When 2H-WSe2 (P63/mmc) (-0.75% biaxial strain in the (0001) plane) is calculated with GFN1-xTB (tight binding), the harmonic average of the effective mass of holes over crystal directions is 0.823 m_0, the E(ε) − E(0) is 1.343 meV per atom and the avg. in-plane stress (+ = tension) is -1.519 GPa. When WSe2 (monolayer, P63/mmc) is measured, the hole mass is 0.45 m_e (monolayer, temperature dependence of Shubnikov-de Haas oscillation amplitude). When CuSbPCl (P3m1) (-2.25% biaxial strain in the (0001) plane, other dimensions held) is calculated with PBE+D3(BJ) (remark: doubtful), the avg. in-plane stress (+ = tension) is -3.211 GPa. We ran PBE+D3(BJ) on WSSe (P-3m1) (+1.5% uniaxial strain along [11-20]) and found that its wavenumber of the lowest-lying optical phonon at the Brillouin zone centre (negative if imaginary) is 27.08 1/cm, its average high-frequency dielectric constant is 12.44 and its n_avg (long-wavelength limit, mean over directions) is 3.527. When TiWPtCu (P4mm) is calculated with LAK, the N(E) within ~0.2 eV of EF is 0.974 states/eV per atom and the ⟨vF⟩ is 2.087 10⁵ m/s. When K₂TiAs₂ (Ibam) is calculated with rev-vdW-DF2 (remark: doubtful: it includes the strain energy of another functional's geometry), the ΔEf is -0.65 eV atom⁻¹. We ran PBE on CuGaSi (P4/nmm) (-1.5% biaxial strain parallel to (001)) and found that its a is 4.157 Å, its c-axis length is 5.618 Å, its mass per unit volume is 5.519 g/cc, its average nearest-neighbor distance is 2.486 Å, its shortest Si–neighbor distance in the first coordination shell is 2.435 Å and its longest Si–neighbour distance in the first coordination sphere is 2.588 Å. When InGa₃Se₄ (P3m1) (uniaxially strained by +2.4% along [112̄0]) is calculated with r2SCAN+rVV10 (remark: without LO-TO splitting), the highest-frequency Γ mode without LO–TO splitting is 300 1/cm. We ran PET-OMat-S (machine-learned potential) on NaLiBa₂Sb₂ (P6̄2m) and found that its bulk modulus is 28 GPa.